crystal  space group  case  method  average volume per atom [A^3/atom]  measured
CsY3ThCoNi2C9  Pmn2_1  -  r2SCAN  15  -
HfCoNi2Be2  Cmmm  -  r2SCAN  11  -
Sc6Al2O  Fm-3m  -  BEEF-vdW  19  -
HfTa3Ni2  P6/mmm  -  r2SCAN  18  -
Ta3MoNi2B4  Cm  -  r2SCAN  11  -
B2 nickel beryllide  -  -  r2SCAN  9  -
Ru3ZnGaAl  P4mm  -  r2SCAN  13  -
TaW3C4  P-6m2  -  r2SCAN  11  -
W2Mn3Ge  P63/mmc  -  r2SCAN  13  -
NaCuSi3S7  P3_1  -  r2SCAN  21  -
Ta2CoNiB2  Pmc2_1  -  PBEsol  11  -
BeGeN2  Pmc2_1  -  r2SCAN  9  -
HoB3  Pmc2_1  -  r2SCAN  11  -
Zr6CuSn2  Cmcm  -  r²SCAN+rVV10  21  -
Ni3InSn  R-3m  -  r2SCAN  15  -
zinc-blende gallium arsenide  -  -  r2SCAN  23  volume = 22.59 Å³/atom (diffraction)
TlCuTiTe3  P21/m  -  r2SCAN  28  -
NiCuAl3  P3m1  -  r2SCAN  14  -
TiNb2V9B8C4  Cmmm  -  r2SCAN  10  -
HgZnSnO4  P4_122  -  r2SCAN  13  -
PbSb2O6  P-31m  -  r2SCAN  15  volume = 14.54 Å³/atom (diffraction)
Sc5Hf6B10C6  P-3m1  -  r²SCAN+rVV10  11  -
copper(I) tetracyanoborate  P-43m  -  r2SCAN  16  -
Lu2Nb4Ga3C3  Cmcm  -  r2SCAN  16  -
LuGa3  Pm-3m  -  r2SCAN  18  volume = 18.11 Å³/atom (diffraction)
scandium aluminate  P6_3/mmc  -  r2SCAN  10  ScAlO3 (Pnma): volume = 9.30 Å³/atom (293 K, diffraction)
LiHf3Re2  P4/mmm  -  r2SCAN  19  -
Tl5Pb2Cd6Te5F11  P-4m2  non-spin-polarized  r²SCAN+rVV10  24  -
Sc3Ti2Ta2AlB8C2  P-6m2  -  r²SCAN+rVV10  11  -
Ti4Mn2O  Fd-3m  -  r2SCAN  13  -
W6RuC7  P-6m2  -  r2SCAN  10  -
Y2O2(O2)  P-3m1  -  r2SCAN  14  Y2O2(O2) (P21/c): volume = 17.16 Å³/atom (diffraction)